DFT results

crystal & symmetry & system & measured & theory & volume per atom [A^3/atom] \\
\hline
potassium lead titanium sulfide (K$_{12}$PbTi$_{11}$S$_{30}$) & #1 & - & - & r2SCANh & 25 \\
Lu2WO6 & P42/mnm & - & Lu2WO6 (P2/c): volume 11.96 Å³/atom (300 K, diffraction) & r2SCAN meta-GGA & 13 \\
ScHf$_{2}$ZrC$_{2}$N$_{2}$ & #166 & - & - & r2SCAN meta-GGA & 12 \\
Zn$_{16}$SbP$_{7}$N$_{24}$ & #6 & - & - & r2SCANh & 11 \\
Li-Ta-Al compound Li$_{2}$TaAl & #216 & - & - & r2SCAN meta-GGA & 16 \\
La$_{3}$NTe$_{3}$ & #62 & - & - & r2SCAN+rVV10 & 31 \\
Sr$_{2}$(AsO$_{4}$)Cl & #14 & - & - & r2SCAN meta-GGA & 19 \\
K-Ba-Pt compound KBa$_{2}$Pt$_{8}$ & #8 & spin polarization neglected & - & r2SCAN meta-GGA & 20 \\
TaNbC & Pnma & - & - & r2SCAN meta-GGA & 14 \\
indium aluminum arsenide (In$_{2}$AlAs$_{3}$) & #36 & - & - & r2SCAN+rVV10 & 26 \\
Zr$_{16}$PbC$_{8}$BiTe$_{6}$ & #38 & - & - & r2SCAN meta-GGA & 18 \\
CdZnAsCl & #33 & - & - & r2SCAN meta-GGA & 26 \\
Er$_{2}$OS$_{2}$ & #62 & - & - & r2SCAN meta-GGA & 19 \\
gallium vanadium oxide (GaVO$_{4}$) & #12 & - & - & r2SCAN meta-GGA & 11 \\
Ag2Pd7F18 & P21/c & - & - & r2SCAN+rVV10 & 13 \\
gallium aluminum selenide (GaAlSe$_{3}$) & #62 & - & - & r2SCAN+rVV10 & 24 \\
SrIr2BeB & I4mm & - & - & r2SCAN meta-GGA & 17 \\
antifluorite Rb$_{2}$O & - & - & volume 25.52 Å³/atom (diffraction) & r2SCAN meta-GGA & 26 \\
RuSiAsP & Pnma & - & - & DFT (PBEsol) & 16 \\
GdCd$_{7}$Zn$_{8}$AsTe$_{7}$Se$_{8}$ & #8 & - & - & r2SCAN+rVV10 & 28 \\
copper oxide (Cu$_{19}$O$_{10}$) & #10 & - & - & r2SCAN+U+rVV10 & 13 \\
LaY7O12 & C2/c & - & - & r2SCAN meta-GGA & 15 \\
barium hafnium molybdenum oxide (Ba$_{4}$Hf$_{2}$MoO$_{10}$) & #139 & spin polarization neglected & - & r2SCAN meta-GGA & 15 \\
CrSi$_{11}$O$_{25}$ & #3 & - & - & r2SCAN meta-GGA & 15 \\